Simulation summary

Formula; Symmetry; System; Functional; Result; measured
SrCsH3; Pm-3m, no. 221; ion: Bi3+; r2SCAN with spin-orbit coupling, ΔSCF scaled to measurement; position of the A absorption band of Bi³⁺ 2.64 eV; -
TlYS2; R-3m; -; HSE06 hybrid DFT; calculated band-gap energy 2.05 eV; -
CsVO2(OH)2; Fdd2; -; r2SCAN meta-GGA; r2SCAN electronic dielectric constant 2.57; -
TlCu2YP2; P-3m1, no. 164; -; BEEF-vdW; magnetic moment 0.00 μB per atom; -
AlInS3; C2/m, no. 12; P replacing S; the study of a defect (r2SCAN, against HSE06's band edges, with one trapped carrier's self-interaction removed); "defect formation energy (DFE) with E_F at the center of the band gap, under defect-favoring growth conditions 1.38 eV; E_peak of the acceptor emission 0.75 eV; classical capture barrier 0.17 eV"; -
Cu3Au-type InLa3(110) slab; -; -; GGA-PBE; workfunction 2.80 eV; -
V6Au2Al2C3; P-3m1; (0001) surface; r2SCAN meta-GGA; workfunction 4.60 eV; -
PtPdMg(100) slab; Cmmm, no. 65; -; r2SCAN meta-GGA; workfunction 4.51 eV; -
Sc4O4SeS; P-3m1, no. 164; -; HSE06 hybrid DFT; calculated smallest direct gap 2.81 eV; -
PbAu2P2; Cmcm, no. 63; -; r2SCAN meta-GGA; V/N 21.1 A^3/atom; volume = 20.64 Å³/atom (diffraction)
boron-doped silicon with a dopant concentration of 10^19.3 cm⁻³, grown at 1200 °C under a hydrogen partial pressure of 10^0 bar and subsequently annealed at 600 °C; -; -; HSE (25% exact exchange in Si, 33% in Ge); acceptor energy level 0.0283 eV; -
GaAs, doped with 10^20.3 cm⁻³ Be, grown at 600 °C with anion share 0.7; -; -; VASP (PBEsol); "log10 of the hole concentration in cm⁻³ 20.30; supersaturation expressed as a chemical potential difference -0.196 eV"; -
Re2NbTi; Fm-3m, no. 225; -; r2SCAN meta-GGA; V/N 15.6 A^3/atom; -
PtTe2 (platinum ditelluride); P-3m1, no. 164; -; optB86b-vdW; calculated band-gap energy 0.00 eV; PtTe2 (1T monolayer, P-3m1): band gap = 0.51 eV (monolayer, film, scanning tunneling spectroscopy)
ZrO2: monoclinic ZrO2 with 2 H added, structure 0525fc; -; -; r2SCAN meta-GGA; energy difference ΔE with respect to the starting configuration -2.72 eV; -
LaBr2F; P63/mmc, no. 194; -; PBEsol ΔSCF; "Stokes shift of the Ce³⁺ emission 0.16 eV; depth of the Ce³⁺ 5d level below the conduction band minimum 0.28 eV"; -
pure-silica chabazite (silicon(IV) oxide); R-3m, no. 166; -; DD-r2SCANH; difference between the lowest direct and fundamental band gaps (E_dir − E_g) in DD-r2SCANH 0.01 eV; -
β-strontium carbodiimide; R-3m, no. 166; -; r2SCAN meta-GGA; magnetic moment 0.00 μB per atom; -
NbTiC2; P4/mmm, no. 123; -; r2SCAN meta-GGA; E_f -0.84 eV per atom; -
Ir2LaB2; Fddd, no. 70; -; GGA-PBE; E_f -0.75 eV per atom; -
HfO2: monoclinic HfO2 with 2 N added and 1 O removed, in charge state −2, structure bed711; -; -; r2SCAN meta-GGA; energy difference ΔE with respect to the starting configuration -0.06 eV; -
HfCu2Cl6(10-12) slab; P-3, no. 147; -; rev-vdW-DF2; surface energy 0.15 J m⁻²; -
GeMe2(OMe)2, 450 °C; -; -; our DFT code (PBE-D3); "TS energy on the oxide surface 0.25 eV; reaction energy ΔE on oxide -0.20 eV; log₁₀ of the selectivity S for oxide 0.99; log10 of the precursor exposure needed to coat the hole, in Pa·s 4.91; log₁₀ θ (slower surface) -0.57"; -
half-Heusler NiZrSi; -; -; r2SCAN meta-GGA; formation energy with respect to competing phases 60 meV atom⁻¹; -
K3Au5In; Imma; (110) surface; r2SCAN+rVV10; surface energy 0.67 J m⁻²; -
FeBrCl; P2221, no. 17; -; r2SCAN+rVV10; "exfoliation energy normalised by in-plane area 12.3 meV/Å^2; exfoliation energy without dispersion correction 2.8 meV/Å^2"; -
AuPtNb(001) slab; P4/nmm, no. 129; -; r2SCAN meta-GGA; workfunction 5.32 eV; -
SnY2I2; R-3m, no. 166; -; optB86b-vdW; V/N 34.4 A^3/atom; -
Pd4S (tetrapalladium sulfide); P-421c, no. 114; (100) surface plane; learned potential, on a structure that it relaxed and DFT didn't; "adsorption energy of atomic oxygen with the structure optimized and evaluated by a machine-learning potential 1.08 eV; OOH adsorption energy from relaxation with a machine-learned potential 3.30 eV; adsorption energy difference E_ads(O) − E_ads(OOH) from MLIP relaxations -2.22 eV"; -
4 µm of 2H-GaN, doped to 4e15 cm⁻³; -; -; GGA-PBEsol; energy relative to the constituent binaries 0.0 meV atom⁻¹; -
Tl2AcBa(331) slab; Fm-3m, no. 225; -; r2SCAN+rVV10; surface energy 0.71 J m⁻²; -
Co2ScSiC; Cmcm, no. 63; H interstitial defect; r2SCAN meta-GGA; "binding energy (BE) of one additional H atom -0.64 eV; excess volume of the cell with one added H atom over the pristine cell 2.3 Å3; change in the cell's net magnetic moment due to a single hydrogen interstitial 0.00 μ_B"; -